Calculated properties

Hf3Zr2MnGaSb2 (Amm2), spins alternating (001) planes by MS1 => magnetic moment 0.00 μB/atom
Co1 F1 O1 (P4₁2₁2, no. 92), moments alternating up-down-up-down by PBEsol => magnetic moment 0.00 μB/atom
Br1 Co1 O6 Rb1 (P312, no. 149) by r2SCAN => magnetic moment 0.11 μB/atom
Mn2 N1 (P3̄1m, no. 162), parallel magnetic moments by PBEsol+SOC => magnetic moment 1.18 μB/atom
Ba3 Co1 Nb2 O9 (P3̄m1, no. 164), +4.5% shear, axes [0001] and [112̄0] by PBEsol => magnetic moment 0.20 μB/atom [experiment: unstrained Ba3 Co1 Nb2 O9 (P-3m1): saturation moment per atom = 0.1 μB (powder, in a saturating field, 0.5 K, SQUID magnetometry)]
Co4 Ir1 Ta1 (F4̄3m, no. 216), -1.5% (001) biaxial strain by PBEsol => magnetic moment 0.80 μB/atom
Cr3 Ga1 Se8 Ti1 (R3m, no. 160), uud state by LDA => magnetic moment 0.23 μB/atom
Al2 Fe1 Rh3 (P4/mmm, no. 123), -2.4% (001) biaxial strain by PBEsol => magnetic moment 0.65 μB/atom
Cr1 Cs2 F5 (P4/mmm, no. 123), in the unit cell of Cs₂MoF₅ by r2SCAN => magnetic moment 0.00 μB/atom
Co1 Ge1 Ir1 Mn1 (F4̄3m, no. 216) by LDA (VWN) => magnetic moment 1.25 μB/atom
Se7 Te1 V2 Zr2 (Pm, no. 6) by vdW-DF2 => magnetic moment 0.19 μB/atom
F3 H6 Ni1 O3 (R3m, no. 160) by AM05 => magnetic moment 0.08 μB/atom
Mn2 Rh3 Sb1 (P3̄m1, no. 164), +3% (0001) biaxial strain by r2SCAN => magnetic moment 1.67 μB/atom
Ba2 O6 Ru1 Zn1 (Fm3̄m, no. 225) by vdW-DF2 (remark: not the ground state) => magnetic moment 0.20 μB/atom
Co3 Hf2 Ni4 (C2/m, no. 12) by optPBE-vdW => magnetic moment 0.28 μB/atom
Cd2 Ni3 Pt3 (Pmmm, no. 47), spin-polarized, FM by BLYP => magnetic moment 0.22 μB/atom
ZnMn2SnO6 (R3), spins alternating (0001) planes by r²SCAN+rVV10 => magnetic moment 0.20 μB/atom
Mn1 Pd2 Pt1 (P4/mmm, no. 123), in the unit cell of MnPtNi₂ by rMS-RPBEl => magnetic moment 1.02 μB/atom
Cr6 Fe7 (R3̄m, no. 166), +2% biaxial (0001) strain at constant perpendicular cell length by PBEsol (remark: doubtful) => magnetic moment 0.27 μB/atom
Heusler-type Mn₃Si by SCAN+rVV10 => magnetic moment 1.73 μB/atom
Ni2CrTaO6 (R3) by AM05 => magnetic moment 0.30 μB/atom
Mg1 O4 V2 (I4₁/amd, no. 141), at 10 GPa by CAM-B3LYP => magnetic moment 0.00 μB/atom
Al3 Fe2 Ir1 (P4/mmm, no. 123) by r2SCAN => magnetic moment 0.22 μB/atom
Ni7 Re1 (Fm3̄m, no. 225) by r2SCAN => magnetic moment 0.42 μB/atom